Simulation summary

- orthorhombic AsBa$_{4}$Cu$_{4}$P$_{2}$Sb in Imm2, orthorhombic: OFR2 density of states within about 0.4 eV of the Fermi level 0.231 states/eV per atom
- scheelite-type LuVO4 in I41/a, Pb substituting for V, 1 in 4: HISS calculated widest gap near the Fermi level 3.948 eV, calculated gap between filled and empty levels 0.098 eV, net spin moment of the cell 1 μB, largest spin moment on one atom 0.374 μB; vs experiment: undoped LuVO4 (I41/amd): band gap 3.79 eV (normal-incidence reflectance maximum)